Computed values

Task: estimate the r2SCAN+rVV10 result for HgSn10As30 [R-3m].
Answer: bulk modulus K 29 GPa

Q: What does r2SCAN give for NaHfPd₆ [P4/mmm, no. 123]?
A: The bulk modulus K is 133 GPa.

Task: estimate the r2SCAN+rVV10 result for Sn₂OF₂ [C2/m, no. 12].
Answer: bulk modulus K 26 GPa

Task: estimate the r2SCAN result for SrZr(PO4)2 [P-1].
Answer: bulk modulus K 71 GPa

Q: What does r2SCAN give for La3RhC4 [C2/m]?
A: The bulk modulus K is 98 GPa.

Q: What does r2SCAN give for Fe₅Ge₄ [I4/m, no. 87]?
A: The bulk modulus K is 113 GPa.

Q: What does r2SCAN give for Sc2ZrN2 [Immm]?
A: The bulk modulus K is 163 GPa.

Task: estimate the r2SCAN+rVV10 result for CuMg2ScTe4 [I-4].
Answer: bulk modulus K 44 GPa

Q: What does r2SCAN+rVV10 give for BaSe₃ [P4̄2₁m, no. 113]?
A: The bulk modulus K is 37 GPa.

Task: estimate the r2SCAN+U result for NiVO4 [P-1].
Answer: bulk modulus K 158 GPa

Task: estimate the r2SCAN+rVV10 result for BeZrTe [Cmcm, no. 63].
Answer: bulk modulus K 51 GPa

Task: estimate the r2SCAN result for TlBiS2 [P63/mmc].
Answer: bulk modulus K 45 GPa
In experiments on TlBiS2 (R-3m), the bulk modulus is 37.6 GPa.

Q: What does r2SCAN+rVV10 give for Sr₉Bi₂Te₆ [P2₁/c, no. 14]?
A: The bulk modulus K is 32 GPa.

Q: What does r2SCAN+rVV10 give for ordered Sr₀.₅Ca₀.₅S [P4/mmm, no. 123]?
A: The bulk modulus K is 58 GPa.

Task: estimate the r2SCAN+rVV10 result for InZrTe₂ [R3̄m, no. 166].
Answer: bulk modulus K 39 GPa

Task: estimate the r2SCAN result for PtTi₅O₁₂ [P2₁2₁2, no. 18].
Answer: bulk modulus K 232 GPa

Q: What does r2SCAN+rVV10 give for Ag₂Al₂SeS₃ [C2, no. 5]?
A: The bulk modulus K is 69 GPa.

Task: estimate the r2SCAN result for HoB₄ [P4/mbm, no. 127].
Answer: bulk modulus K 188 GPa
In experiments on it, the bulk modulus is 177.7 GPa (powder, 295 K, diamond-cell XRD to 10 GPa).

Task: estimate the r2SCAN result for PbGeO₃ [R3̄, no. 148].
Answer: bulk modulus K 34 GPa
As measured, PbGeO3 (Pm-3m) has a bulk modulus of 196 GPa (powder, Birch-Murnaghan fit to diamond-anvil-cell P-V data).

Task: estimate the r2SCAN+rVV10 result for RaSn₁₂Te₁₃ [R3̄, no. 148].
Answer: bulk modulus K 40 GPa

Task: estimate the PBEsol result for Cs2Ir2Pt2GeSiAs2 [C2].
Answer: bulk modulus K 54 GPa

Task: estimate the r2SCAN result for Ni₂Te [P3̄m1, no. 164].
Answer: bulk modulus K 44 GPa

Task: estimate the r2SCAN+rVV10 result for wurtzite-derived Zn2SbN3 [Cmc21].
Answer: bulk modulus K 152 GPa

Q: What does r2SCAN+rVV10 give for ordered BeTe₀.₅Se₀.₅ [P4₁2₁2, no. 92]?
A: The bulk modulus K is 63 GPa.

Task: estimate the r2SCAN result for MnSiTe3 [P-31c].
Answer: bulk modulus K 39 GPa

Task: estimate the r2SCAN result for Y₁₀Pt₅Sb [P4/nbm, no. 125].
Answer: bulk modulus K 74 GPa

Q: What does r2SCAN give for Ni₃CuZn₄ [P4/mmm, no. 123]?
A: The bulk modulus K is 159 GPa.

Q: What does r2SCAN+rVV10 give for CuO₂ [Pnnm, no. 58]?
A: The bulk modulus K is 185 GPa.

Q: What does r2SCAN+U+rVV10 give for Cr5Si2O12 [P-1]?
A: The bulk modulus K is 83 GPa.

Task: estimate the PBEsol result for Ba₂LaIn₄B₄N₄ [P6̄m2, no. 187].
Answer: bulk modulus K 66 GPa

Q: What does r2SCAN give for K2CuSiO4 [Pca21]?
A: The bulk modulus K is 67 GPa.

Task: estimate the r2SCAN result for Y2CoOs3Si4 [P42/mcm].
Answer: bulk modulus K 170 GPa